SevenNet-l3i5 (machine-learned potential) gives rhombohedral LiO3Sb (No. 148) a volume of 11.8 Å^3/atom. In experiments on LiO3Sb (Pnna), the volume is 10.78 Å³/atom (diffraction). r²SCAN predicts that a neutral Si vacancy in Ge7Si (R3) (32-atom cell) has a near-Fermi-level density of states (DOS, window half-width ≈ 0.4 eV) of 0.192 states/eV per atom.